{"formula": "Zr5Ru3", "sg": "P4/mmm", "xc": "r2SCAN-L", "volume [Å³/atom]": 19}
{"formula": "MoCs2OF5", "sg": "I4mm", "xc": "DFT-LDA", "volume [Å³/atom]": 18}
{"formula": "ZnCoZr", "sg": "Cmcm", "case": "uniaxial strain ε = +0.8% along [001]", "xc": "DFT (PBEsol)", "volume [Å³/atom]": 15}
{"formula": "Zn2Cd3Se2Te3", "sg": "R3m", "case": "+1.5% (0001) biaxial strain", "xc": "HSE06 hybrid DFT", "volume [Å³/atom]": 31}
{"formula": "Cu3Y3SiGe2", "sg": "P-62m", "xc": "HSE06 hybrid DFT", "volume [Å³/atom]": 19}
{"formula": "HgI3", "sg": "C2", "xc": "DFT-LDA", "remark": "doubtful: it relaxed to a cell whose proportions differ from the given one's by over 8%", "volume [Å³/atom]": 37}
{"formula": "NiFeY2", "sg": "P4/mmm", "xc": "HSE06 hybrid DFT", "volume [Å³/atom]": 21}
{"formula": "tetragonal SrC2", "sg": "I4/mmm", "case": "-1.5% (001) biaxial strain", "xc": "LAK", "volume [Å³/atom]": 19, "experiment": "unstrained SrC2 (I4/mmm): volume = 19.09 Å³/atom (diffraction)"}
{"formula": "Ag4NaCl5", "sg": "I4/mmm", "xc": "GFN1-xTB (tight binding)", "volume [Å³/atom]": 21}
{"formula": "Cs2V2TeSSe4", "sg": "P1", "xc": "r2SCAN meta-GGA", "volume [Å³/atom]": 32}
{"formula": "Cu3Ba2O5", "sg": "Cmmm", "xc": "DFT-LDA", "volume [Å³/atom]": 14}
{"formula": "Bi2Li2Rb3K", "sg": "Pm", "xc": "HSE06 hybrid DFT", "volume [Å³/atom]": 41}
{"formula": "Cu2ScMg", "sg": "Fm-3m", "xc": "OFR2", "volume [Å³/atom]": 16}
{"formula": "Sn5GeAs6", "sg": "Cm", "xc": "optB88-vdW", "volume [Å³/atom]": 29}
{"formula": "In4N3As", "sg": "P3m1", "case": "-2.4% uniaxial strain along [0001]", "xc": "SOGGA", "volume [Å³/atom]": 18}
{"formula": "Cu2LiPSe4", "sg": "I-42m", "xc": "r2SCAN+D4+SOC", "volume [Å³/atom]": 21}
{"formula": "Si5C", "sg": "P-6m2", "case": "uniaxial strain ε = -3% along [1-100]", "xc": "HSE06 hybrid DFT", "volume [Å³/atom]": 16}
{"formula": "Mn2Ge2STe3", "sg": "R3m", "xc": "HSE06 hybrid DFT", "remark": "not the ground state", "volume [Å³/atom]": 24}
{"formula": "V5Ge", "sg": "Cmmm", "case": "at 5 GPa", "xc": "r2SCAN+D3(BJ)-ATM", "volume [Å³/atom]": 13}
{"formula": "CoAl5", "sg": "I4/mcm", "xc": "r2SCAN meta-GGA", "volume [Å³/atom]": 15}
{"formula": "Mg5SSeTe3", "sg": "R3m", "xc": "SCAN+rVV10", "volume [Å³/atom]": 29}
{"formula": "Ga2O3", "sg": "R3m", "xc": "optB88-vdW", "volume [Å³/atom]": 11, "experiment": "Ga2O3 (C2/m): volume = 10.44 Å³/atom (273 K, diffraction)"}
{"formula": "Ti2BaO5", "sg": "C2", "xc": "HSE06 hybrid DFT", "volume [Å³/atom]": 13, "experiment": "volume = 12.70 Å³/atom (293 K, diffraction)"}
{"formula": "CsCdGaCl6", "sg": "P312", "xc": "MS-B86bl", "volume [Å³/atom]": 35}